Calculated properties

HfOS (space group P213), -3% uniaxial strain along [001]
functional: PBEsol
mean atomic volume: 14.8 Å³ per atom

MgTiPd2 (space group Cmmm)
functional: PET-MAD-S 1.6 (machine-learned potential)
polycrystalline shear modulus in the Voigt-Reuss-Hill approximation: 36.22 GPa
Hill Young's modulus EH: 97.71 GPa
Poisson's ratio νH in the Hill approximation: 0.349
aggregate compressional wave velocity VP: 4.585 km s⁻¹
polycrystalline shear wave velocity: 2.210 km s⁻¹
ΘD (elastic): 293.8 K

FeTi2V3 (space group R-3m)
functional: HSEsol
D(E) averaged from about 0.2 eV below to about 0.2 eV above EF: 0.455 states/eV per atom
polycrystalline shear modulus in the Voigt-Reuss-Hill approximation: 82.26 GPa
Hill Young's modulus EH: 217.8 GPa
elastic stiffness constant C11: 302.6 GPa
elastic stiffness constant C12: 146.0 GPa
elastic stiffness constant C13: 155.7 GPa

Th3P4-type La3Te4, uniaxially strained by -2% along [110]
functional: r²SCAN
D(E) averaged from about 0.4 eV below to about 0.4 eV above EF: 0.770 states/eV per atom
total energy per atom referenced to zero strain: 2.720 meV per atom
σ (uniaxial, tension positive): -1.376 GPa

URuIn5 (space group P4/mmm)
functional: PBEsol
remark: not the ground state
D(E) averaged from about 0.2 eV below to about 0.2 eV above EF: 1.188 states/eV per atom
electron spin polarization in an energy window around EF: 52.23 %
polycrystalline shear modulus in the Voigt-Reuss-Hill approximation: 49.47 GPa
Hill Young's modulus EH: 126.0 GPa
elastic stiffness constant C11: 160.4 GPa
elastic stiffness constant C12: 43.41 GPa

LaPtO4 (space group P-1)
functional: MS-PBEl
computed energy gap: 0.00 eV

Fe5Co6In (space group Immm), +1.6% biaxial strain in the (001) plane, other dimensions held
functional: BEEF-vdW
total magnetic moment per atom: 1.97 Bohr magnetons per atom

NpPd2Si2 (space group I4/mmm), +2.4% isotropic strain within the (110) plane
functional: HSE06
remark: not the ground state
mean atomic volume: 17.7 Å³ per atom

In2GaAlO4 (space group I-4)
functional: r²SCAN
effective mass of electrons: 0.50 m0

CdCu2Se4Ti (space group Fmm2)
functional: PBEsol
mean atomic volume: 22.7 Å³ per atom

CCrFe2Sc (space group P4/mmm)
functional: PET-OMat-S (machine-learned potential)
compression modulus: 153 GPa

Au2GaSe3 (space group Cc)
functional: LDA
D(E) averaged from about 0.4 eV below to about 0.4 eV above EF: 0.405 states/eV per atom

Bi2Ge3O9 (space group P63/m), +1% isotropic strain within the (0001) plane
functional: r²SCAN
mean atomic volume: 15.2 Å³ per atom
experiment: unstrained Bi2Ge3O9 (P63/m): volume 14.86 Å³/atom (diffraction)

CaFeO6Te (space group P312), parallel (FM) spin order
functional: r²SCAN
remark: doubtful: the cell isn't fully relaxed
largest on-site spin moment: 1.818 Bohr magnetons

MgNiO2 (space group Pmmm)
functional: HSE06
largest on-site spin moment: 1.637 Bohr magnetons

Co10Cu2MoW3 (space group P4/mmm), at 7.5 GPa
functional: PBEsol
remark: doubtful: a reported test of magnetic order or of stability may not show what is said of it
total magnetic moment per atom: 0.11 Bohr magnetons per atom

C2Cr3Ga (space group P63/mmc), uniaxial [11-20] strain of +1%, laterally clamped
functional: r²SCAN
total magnetic moment per atom: 0.77 Bohr magnetons per atom

W2Mo2SeTe7 (space group P3m1), -1% uniaxial strain along [1-100]
functional: rev-vdW-DF2
total energy per atom referenced to zero strain: 1.040 meV per atom
σ (uniaxial, tension positive): -1.314 GPa

F6Mg2Pb (space group P-31m)
functional: LDA
compression modulus: 85 GPa

PbV2 (space group I4/mmm), in the unit cell of V2Sn
functional: WC
computed energy gap: 0.00 eV

AlCdY (space group P63/mmc)
functional: PET-OMat-S (machine-learned potential)
E_form: -0.39 eV per atom

ThSi2-type YSi2 (space group I41/amd)
functional: LAK
D(E) averaged from about 0.2 eV below to about 0.2 eV above EF: 0.397 states/eV per atom

Al3As6BGa2 (space group Cm), +1.2% isotropic strain within the (010) plane
functional: LAK
effective mass of electrons: 0.20 m0

CoIr2Y2 (space group Immm), at 10 GPa
functional: PBEsol
D(E) averaged from about 0.2 eV below to about 0.2 eV above EF: 1.010 states/eV per atom
electron spin polarization in an energy window around EF: -44.69 %
largest on-site spin moment: 0.941 Bohr magnetons
magnetocrystalline anisotropy energy (positive for an easy axis): 0.264 meV per atom
magneto-crystalline anisotropy energy (MAE) per volume (positive values favour an easy axis): 2.397 MJ/m³
orbital part of the moment on the most strongly magnetic element: 0.098 Bohr magnetons